Within PBE, cubic HgZn2Sn [No. 216] (at 2 GPa) is found to have an avg. Fermi velocity vF of 11.63 10⁵ m/s. Within PBE+D3(BJ), tetragonal In2Cu [No. 123] (at 20 GPa) (remark: doubtful) is found to have an avg. Fermi velocity vF of 11.46 10⁵ m/s. Within r2SCAN, Ag [Fm-3m] is found to have an avg. Fermi velocity vF of 14.65 10⁵ m/s, a modulus of rigidity (Hill average) of 30.47 GPa, a VRH Young's modulus of 83.34 GPa, an elastic stiffness coefficient c11 of 126.5 GPa, an elastic stiffness coefficient c12 of 94.12 GPa and an elastic stiffness coefficient c44 of 46.48 GPa. In the lab, it shows a shear modulus of 30 GPa (polycrystal, annealed, commercial purity), a Young's modulus of 80 GPa (fcc, 293 K), a C11 of 124 GPa (fcc, 298 K), a C12 of 92 GPa (fcc) and a C44 of 45.3 GPa (single crystal, 298 K). tetragonal Bi [No. 129] (at 0.5 GPa) was studied in PBEsol (remark: doubtful), where its avg. Fermi velocity vF equals 13.47 10⁵ m/s. Within PBE, hcp Ni [No. 194] (remark: doubtful) is found to have an avg. Fermi velocity vF of 1.953 10⁵ m/s. Within LDA, orthorhombic TaTiSi2 [No. 65] (remark: doubtful) is found to have an avg. Fermi velocity vF of 4.627 10⁵ m/s. Within PBEsol, tetragonal NiGaZn2 [No. 123] (remark: doubtful) is found to have an avg. Fermi velocity vF of 6.804 10⁵ m/s. NiSe [P42/mmc] (-1.5% uniaxial strain along [001]) was studied in LDA+SOC, where its avg. Fermi velocity vF equals 1.987 10⁵ m/s. SnP [P63/mmc] (started as NiAs type) was studied in r2SCAN, where its avg. Fermi velocity vF equals 10.96 10⁵ m/s. orthorhombic La2ScNb [No. 25] was studied in PBE (remark: doubtful), where its avg. Fermi velocity vF equals 2.441 10⁵ m/s. Within PBEsol, hexagonal ordered MnS0.5Se0.5 [No. 187] is found to have an avg. Fermi velocity vF of 2.986 10⁵ m/s and a largest atomic spin magnetic moment of 3.598 μ_B. Within PBEsol, BaSi [Cmcm] (+1.5% biaxial strain in the (001) plane) (remark: doubtful) is found to have an avg. Fermi velocity vF of 2.978 10⁵ m/s. Within TPSS, hexagonal MnTe [No. 194] (+1.2% biaxial strain in the (0001) plane) is found to have an avg. Fermi velocity vF of 3.251 10⁵ m/s and a largest atomic spin magnetic moment of 3.890 μ_B. Experiment gives MnTe (P63/mmc) an ordered moment of 4.62 μB (for Mn, at 2 K, by neutron diffraction, on a single crystal). Within PBEsol, TiNbN2 [P4/mmm] (remark: doubtful) is found to have an avg. Fermi velocity vF of 7.714 10⁵ m/s. Within PBEsol, β-TiPt (remark: doubtful) is found to have an avg. Fermi velocity vF of 4.009 10⁵ m/s. trigonal Al2Cu [No. 164] (+2% biaxial strain in the (0001) plane) was studied in r2SCAN (remark: doubtful), where its avg. Fermi velocity vF equals 10.43 10⁵ m/s and its energy relative to the unstrained structure equals 7.234 meV atom⁻¹. Rh was studied in PBE, where its avg. Fermi velocity vF equals 5.848 10⁵ m/s, its modulus of rigidity (Hill average) equals 153.5 GPa, its VRH Young's modulus equals 384.1 GPa, its elastic stiffness coefficient c11 equals 412.2 GPa, its elastic stiffness coefficient c12 equals 179.8 GPa and its elastic stiffness coefficient c44 equals 184.9 GPa. Experimentally, it has a shear modulus of 150 GPa (298 K), a Young's modulus of 370 GPa, a C11 of 413 GPa (fcc, 300 K), a C12 of 194 GPa (single crystal) and a C44 of 184 GPa (fcc, 300 K). cubic NiCu [No. 221] was studied in r2SCAN, where its avg. Fermi velocity vF equals 2.266 10⁵ m/s and its largest atomic spin magnetic moment equals 0.247 μ_B. Within PBE+D3, orthorhombic InAlAsN [No. 25] (+1.5% biaxial strain in the (001) plane) is found to have an avg. Fermi velocity vF of 7.306 10⁵ m/s. CrB-type CaSi (at 2 GPa) was studied in PBE (remark: doubtful), where its avg. Fermi velocity vF equals 3.432 10⁵ m/s. hexagonal ZrN [No. 194] (+1% uniaxial strain along [0001]) was studied in AM05 (remark: doubtful), where its avg. Fermi velocity vF equals 4.741 10⁵ m/s. Within optB88-vdW, cubic YCd [No. 221] is found to have an avg. Fermi velocity vF of 2.935 10⁵ m/s. CsCl-type LiAu [No. 221] (+1.5% shear strain between [001] and [110]) was studied in AM05 (remark: doubtful), where its avg. Fermi velocity vF equals 8.756 10⁵ m/s. Within PBE+D3(BJ), AgAsO2 [P4mm] (on the lattice of AgSbO2) is found to have an avg. Fermi velocity vF of 2.268 10⁵ m/s.